DFT-PBEsol predicts that PaP in Fm-3m has a ρ(300 K) of 8.3 μΩ·cm.
DFT-r2SCAN gives Mg2IrH2 in I4/mmm a ρ(300 K) of 26.0 μΩ·cm.
DFT-PBEsol gives cubic RhIrAl₂ in No. 225 a ρ(300 K) of 5.3 μΩ·cm.
DFT-PBEsol predicts that Pd5InAs in P4/mmm has a ρ(300 K) of 11.6 μΩ·cm.
DFT-PBEsol predicts that SrRh2Si2 in I4/mmm has a ρ(300 K) of 14.4 μΩ·cm.
DFT-r2SCAN gives RbNa2 in P4/nmm a ρ(300 K) of 19.5 μΩ·cm.
DFT-r2SCAN predicts that cubic LiMgPt₂ in No. 225 has a ρ(300 K) of 3.4 μΩ·cm.
DFT-r2SCAN gives rhombohedral InP₃ in No. 166 a ρ(300 K) of 78.5 μΩ·cm.
DFT-PBEsol predicts that tetragonal Ca₄Cd₃ in No. 139 has a ρ(300 K) of 14.9 μΩ·cm.
DFT-PBEsol predicts that trigonal LuAl₂GeSi in No. 156 has a ρ(300 K) of 12.9 μΩ·cm.
DFT-PBEsol gives HfNb3Ga2C2 in P3m1 a ρ(300 K) of 29.1 μΩ·cm.
DFT-r2SCAN gives NbRu3H in Pm-3m a ρ(300 K) of 11.4 μΩ·cm.
DFT-r2SCAN gives LuYSb2 in R-3m a ρ(300 K) of 21.8 μΩ·cm.
DFT-r2SCAN predicts that orthorhombic NbH in No. 66 has a ρ(300 K) of 9.3 μΩ·cm.
DFT-r2SCAN gives rhombohedral LiRh₄AlGe₂ in No. 166 a ρ(300 K) of 10.2 μΩ·cm.
DFT-r2SCAN gives hexagonal LaCuSi in No. 194 a ρ(300 K) of 48.7 μΩ·cm.
DFT-r2SCAN predicts that orthorhombic YCu₂Be₂Al in No. 65 has a ρ(300 K) of 13.9 μΩ·cm.
DFT-r2SCAN predicts that hexagonal Ti₅Si₃O in No. 193 has a ρ(300 K) of 49.8 μΩ·cm.
DFT-PBEsol predicts that tetragonal YZr₂N₃ in No. 139 has a ρ(300 K) of 17.8 μΩ·cm.
DFT-PBEsol gives orthorhombic TaPt₂ in No. 71 a ρ(300 K) of 12.2 μΩ·cm.
DFT-r2SCAN gives tetragonal SrLaOs₂N₄ in No. 123 a ρ(300 K) of 10.0 μΩ·cm.
DFT-PBEsol predicts that AlB2-type ThSi₂ has a ρ(300 K) of 13.1 μΩ·cm.
DFT-r2SCAN predicts that L12 HfPt₃ has a ρ(300 K) of 7.1 μΩ·cm.
DFT-r2SCAN predicts that tetragonal Sc₂IrH₂ in No. 139 has a ρ(300 K) of 12.0 μΩ·cm.
DFT-PBEsol gives Zr2N in P42/mnm a ρ(300 K) of 22.6 μΩ·cm.
DFT-PBEsol gives Sc3AlN in Pm-3m a ρ(300 K) of 20.2 μΩ·cm. Experiment gives Sc3AlN (Pm-3m) a resistivity of 41.2 μΩ cm (single crystal, film, 295 K).
DFT-PBEsol gives Pd4Cu3In in Im-3m a ρ(300 K) of 4.4 μΩ·cm.
DFT-r2SCAN predicts that Ac2Al2I in P63/mmc has a ρ(300 K) of 32.0 μΩ·cm.
DFT-r2SCAN gives rhombohedral Y₂PPo in No. 166 a ρ(300 K) of 33.3 μΩ·cm.
DFT-r2SCAN predicts that YbCu5 in P6/mmm has a ρ(300 K) of 7.2 μΩ·cm.
DFT-PBEsol predicts that rhombohedral RbNi₃HgS₂ in No. 166 has a ρ(300 K) of 9.6 μΩ·cm.
DFT-r2SCAN predicts that hexagonal LaTiSn₃ in No. 194 has a ρ(300 K) of 41.0 μΩ·cm.